Within MACE-MPA-0 (machine-learned potential), In<sub>2</sub>Ga<sub>2</sub>AsP<sub>2</sub>Sb (#3) (under biaxial strain of +2% in the (100) plane, other dimensions fixed) is found to have a strain-induced change in total energy of 8.221 meV atom⁻¹ and a ⟨σ<sub>∥</sub>⟩ (tension positive) of 2.379 GPa. Pd<sub>10</sub>CdIn (#12) was studied in DFT-LDA (remark: doubtful: it includes the strain energy of another functional's geometry), where its formation energy equals -0.2 eV atom⁻¹. PrMn<sub>2</sub>Ge<sub>2</sub> (#139) was studied in PBEsol+U, where its degree of spin polarisation around E<sub>F</sub> equals -19.95 % and its largest on-site spin moment equals 1.985 Bohr magnetons. As measured, it has an ordered moment of 2.8 μB (for Mn, 2 K, neutron diffraction). Within r2SCAN+SOC, CdN<sub>6</sub> (#5) (uniaxial [100] strain of +2.4%) is found to have a mean atomic volume of 15 Å^3/atom. Within r2SCAN+SOC, Hf<sub>3</sub>NbN<sub>4</sub> (#139) is found to have a DOS near E<sub>F</sub> (about ±0.2 eV) of 0.365 states/eV per atom. InGaBi<sub>2</sub>S<sub>2</sub> (#8) was studied in r2SCAN+D3(BJ), where its max. Γ phonon freq. (computed cell) equals 293.8 cm⁻¹ and its InBiS–GaBiS mixing energy (C2/m endmembers as reference) equals 4.252 meV atom⁻¹. Within r2SCAN+rVV10, SnMgSe2 (P63mc) is found to have a cell parameter a of 4.115 Å, a c-axis lattice parameter of 15.36 Å, a ρ<sub>calc</sub> of 4.439 g/cm³ and an avg. NN distance r<sub>NN</sub> of 2.632 Å. Cs<sub>2</sub>Ag<sub>2</sub>ZnHgSe<sub>4</sub> (#21) was studied in AM05, where its max. Γ phonon freq. (computed cell) equals 187.2 cm⁻¹. Pt2As (Immm) (on the lattice of Ni2As) was studied in DFT (PBEsol), where its computed band gap equals 0.0 eV. LiAgAsCl<sub>6</sub> (#5) was studied in optB88-vdW, where its mean atomic volume equals 25 Å^3/atom. Within SevenNet-l3i5 (machine-learned potential), Cs<sub>3</sub>KAuI<sub>2</sub>Cl (#6) is found to have a formation energy of -1.4 eV atom⁻¹. Within BLYP, MnPt<sub>5</sub>Fe<sub>2</sub> (#139) (remark: not the ground state; doubtful: it includes the strain energy of another functional's geometry) is found to have a formation energy of -0.2 eV atom⁻¹. NbPt (#123) was studied in HSE06 hybrid DFT, where its lowest Γ-point phonon frequency excluding acoustic modes (imaginary reported as negative) equals 143.0 cm⁻¹. TiTaMoRu<sub>3</sub> (#156) was studied in r2SCAN+SOC, where its formation energy equals -0.3 eV atom⁻¹. Within r2SCAN meta-GGA, CoCu<sub>5</sub> (#65) is found to have a mean atomic volume of 12 Å^3/atom. Within PET-MAD-S 1.6 (machine-learned potential), RbNaPtC<sub>2</sub> (#156) is found to have a C<sub>44</sub> of 4.71 GPa and a Poisson's ratio from the Hill-averaged bulk and shear moduli of 0.327. PtNiAl<sub>2</sub> (#225) was studied in mBEEF, where its DOS near E<sub>F</sub> (about ±0.2 eV) equals 0.369 states/eV per atom and its avg. Fermi velocity v<sub>F</sub> equals 8.311 10⁵ m/s. CsSrH<sub>2</sub>F (#123) (under biaxial strain of +3% in the (001) plane, other dimensions fixed) was studied in CHGNet 0.3.0 (machine-learned potential), where its strain-induced change in total energy equals 5.935 meV atom⁻¹ and its ⟨σ<sub>∥</sub>⟩ (tension positive) equals 1.417 GPa. ScPt2Cu (I4/mmm) was studied in DFT (PBEsol), where its C<sub>13</sub> equals 157.1 GPa, its C<sub>33</sub> equals 253.4 GPa, its C<sub>44</sub> equals 93.11 GPa, its direction-averaged Drude plasma frequency equals 5.049 eV, its ħω_p,ab equals 4.845 eV and its Drude plasma frequency for light polarized along c equals 5.435 eV. SiGeO4 (P1) (+1% biaxial strain in the (100) plane) was studied in mTASK, where its computed smallest direct gap equals 6.961 eV. CsScS2 (P63/mmc) (-3% uniaxial strain along [1-100]) was studied in DFT (PBEsol) (remark: without LO-TO splitting), where its top zone-centre optical mode equals 365 cm⁻¹. CaRu<sub>3</sub>B<sub>2</sub> (#191) was studied in DFT-LDA, where its mean atomic volume equals 13 Å^3/atom. K<sub>2</sub>RbBiF<sub>6</sub> (#146) (biaxially strained by +3% in the (11-20) plane) was studied in r2SCAN meta-GGA (remark: without LO-TO splitting), where its top zone-centre optical mode equals 421 cm⁻¹. Within SevenNet-0 (machine-learned potential), Hf<sub>4</sub>GaP (#97) is found to have a mean atomic volume of 19 Å^3/atom. IrRu2 (I4/mmm) was studied in r2SCAN meta-GGA, where its basal-plane ρλ equals 4.166 10⁻¹⁶ Ω m² and its out-of-plane (c-axis) ρλ product equals 5.376 10⁻¹⁶ Ω m². Within PET-OMat-S+D3(BJ) (machine-learned potential), Si<sub>2</sub>TeS<sub>3</sub> (#8) is found to have a mean atomic volume of 27 Å^3/atom. Fe2Zn2OS3 (C222) was studied in HISS, where its mean atomic volume equals 18 Å^3/atom. Na<sub>2</sub>CdS<sub>2</sub> (#156) was studied in DFT (PBEsol), where its computed smallest direct gap equals 0.957 eV. PbGe3Sn2S2Se4 (Amm2) was studied in DFT (PBEsol), where its mean atomic volume equals 24 Å^3/atom. Within PET-OMat-S (machine-learned potential), SiGe (#51) (under biaxial strain of +4.5% in the (010) plane, other dimensions fixed) is found to have a strain-induced change in total energy of 45.45 meV atom⁻¹ and a ⟨σ<sub>∥</sub>⟩ (tension positive) of 6.651 GPa. B<sub>4</sub>NP<sub>2</sub>As (#160) was studied in GFN1-xTB (tight binding), where its bulk modulus B equals 189 GPa. Mg3BN3 (P4/mmm) (+1.6% biaxial strain in the (001) plane, other dimensions held) was studied in MACE-MPA-0 (machine-learned potential), where its strain-induced change in total energy equals 3.777 meV atom⁻¹ and its ⟨σ<sub>∥</sub>⟩ (tension positive) equals 3.394 GPa.